Task: estimate the GGA-PBEsol result for garnet phosphor {Ca10Y2}[Ga6Mg2](Si12)O48 activated with cerium.
Answer: host lattice parameter 12.002 Å

Q: What does GGA-PBE give for the (110) surface of AcMg3 in Fm-3m?
A: The workfunction is 3.46 eV.

Q: What does GGA-PBE give for the (100) surface of VPt in P4/mmm?
A: The workfunction is 4.74 eV.

Q: What does VASP (PBEsol with hybrid band edges) give for 10^20.4 cm⁻³ Ga-doped silicon grown at a temperature of 400 °C?
A: The common logarithm of the number of holes per cubic centimeter is 20.04, the acceptor ionisation energy is 0.0431 eV and the supersaturation Δμ is 0.746 eV.

Task: estimate the DFT code (PBE) result for Al Σ5(310) with Mg and Pd.
Answer: boundary energy σ_GB -0.062 J/m^2, work of separation 1.84 J/m^2 and E_seg -0.442 eV per solute

When Na2CO3 (C2/m) is measured, the volume is 11.39 Å³/atom (110 K, diffraction).
Task: estimate the r²SCAN result for natrite (Na2CO3).
Answer: volume per atom 11.2 Å3/atom

Q: What does GGA-PBEsol give for +1.5%-strained In4AsP3?
A: The formation energy with respect to the binary compounds is 4.5 meV atom⁻¹.

Task: estimate the r²SCAN result for barium gallium silicide (BaGa2Si2) in No. 139.
Answer: total magnetic moment per atom 0.00 μB per atom

Task: estimate the HSE result for zinc beryllium selenide (ZnBeSe2) in No. 122.
Answer: computed lowest direct bandgap 3.58 eV

Q: What does HSE06 defect energies in mass action give for the 4H polytype of SiC containing 10^17.9 Al dopant atoms/cm³ after 1400 °C growth in a 10^−2.5 bar hydrogen ambient with anion share 1 followed by annealing at 1400 °C (remark: hydrogen from H2 or its compound with the anion, whichever gives it the lower chemical potential)?
A: The common logarithm of the number of holes per cubic centimeter is 16.98, the log10 of the solid solubility limit in atoms/cm³ is 19.06 and the supersaturation Δμ is -0.745 eV.

Q: What does r2SCAN+rVV10 give for ordered As2Te0.5Se2.5 in No. 4?
A: The volumetric mass density is 5.07 g/cm3, the formation energy with respect to competing phases is -1 meV atom⁻¹ and the cohesive energy per atom is 2.94 eV per atom.

Q: What does r²SCAN give for intermetallic YIrGa in No. 62?
A: The total magnetic moment per atom is 0.00 μB per atom.